Calculated properties

vdW-DF-C09 predicts that CTe2 (Cmce) (at 6 GPa) has a volume of 22.2 Å^3/atom. PET-OMat-S (machine-learned potential) predicts that NiAuPd3Al (P-6m2) has a volume of 15.0 Å^3/atom. HSE06 gives Zr2TiV6Mn3 (Immm) (+1% uniaxial strain along [001]) a volume of 14.1 Å^3/atom. PBEsol gives In3Ga4AlAs8 (Pm) a volume of 24.7 Å^3/atom. PBEsol predicts that PdSn4 (Ccce) has a volume of 23.5 Å^3/atom. Measurements on it find a volume of 23.55 Å³/atom (diffraction). PBEsol gives Mn2Co3Pt2Ni (I-4m2) a volume of 11.8 Å^3/atom. PBEsol gives ilmenite CdSnO3 (under an applied pressure of 6 GPa) a volume of 12.5 Å^3/atom. PBEsol gives CrZr2NbN4 (I-4m2) (antiferromagnetic order between adjacent (101) planes) a volume of 10.8 Å^3/atom. PBEsol predicts that WAu2Ni2 (C2/m) has a volume of 14.0 Å^3/atom. r2SCAN gives CaTl2Po4 (I4/mmm) a volume of 36.9 Å^3/atom. SevenNet-0 (machine-learned potential) gives Sc2ZrNiCu2Ga3 (Amm2) a volume of 16.3 Å^3/atom. LDA gives γ-N a volume of 16.6 Å^3/atom. r2SCAN gives Mg4Nb2O9 (P3) a volume of 10.9 Å^3/atom. Measurements on Mg4Nb2O9 (P-3c1) find a volume of 10.79 Å³/atom (diffraction). r2SCAN predicts that Mg5Ag6Pb (Immm) has a volume of 18.9 Å^3/atom. r2SCAN+SOC predicts that PtHg8 (I4/mmm) has a volume of 21.8 Å^3/atom. r2SCAN gives La3Pd4Cu4 (Immm) a volume of 19.5 Å^3/atom. WC predicts that CoPSe (P213) has a volume of 14.2 Å^3/atom. r2SCAN predicts that AgCu2Sn4 (C2/m) has a volume of 21.1 Å^3/atom. MACE-MPA-0 (machine-learned potential) predicts that NbMnAl (P63/mmc) has a volume of 15.2 Å^3/atom. PBEsol predicts that Nb3SbC (Cmcm) has a volume of 15.9 Å^3/atom. PET-OMAD-S (machine-learned potential) predicts that GeSb2S2Te2 (Imm2) has a volume of 27.3 Å^3/atom. PET-MAD-S 1.6 (machine-learned potential) predicts that cubic NiP2 has a volume of 13.5 Å^3/atom. Experiment gives NiP2 (C2/c) a volume of 14.50 Å³/atom (diffraction). PBEsol gives Ta3Fe2Au (P4/mmm) a volume of 14.9 Å^3/atom. BEEF-vdW gives SrMg2Cu (Cmcm) a volume of 25.7 Å^3/atom. PBEsol predicts that FeCoNi6 (Cmcm) (+1% equibiaxial strain in (010)) has a volume of 10.6 Å^3/atom. r2SCAN+D3(BJ) gives C10H9N3 (P-1) (under an applied pressure of 2 GPa) (remark: doubtful: the cell isn't fully relaxed) a volume of 8.6 Å^3/atom. Measurements on C10H9N3 (P-1) at ambient pressure find a volume of 10.40 Å³/atom (200 K, diffraction). r2SCAN predicts that Sr2Ti3O8 (C2/m) has a volume of 13.4 Å^3/atom. r2SCAN+D3(BJ) gives C6H3F3 (C2/c) (at 4.5 GPa) a volume of 8.7 Å^3/atom. When C6H3F3 (C2/c) at ambient pressure is measured, the volume is 11.65 Å³/atom (233 K, diffraction). HSE06 predicts that MgCu2SiSSe3 (Cm) (-0.8% equibiaxial strain in (001)) has a volume of 21.2 Å^3/atom. PBEsol predicts that Pb7S3Se3Te (R3m) (-2% equibiaxial strain in (0001)) has a volume of 27.3 Å^3/atom. PBEsol gives CoNiAl2 (I4/mmm) a volume of 11.5 Å^3/atom. PBEsol gives CaIrO3-type Al2O3 (Cmcm) (under an applied pressure of 4.5 GPa) a volume of 8.0 Å^3/atom. In experiments on Al2O3 (R-3c) at ambient pressure, the volume is 8.47 Å³/atom (diffraction).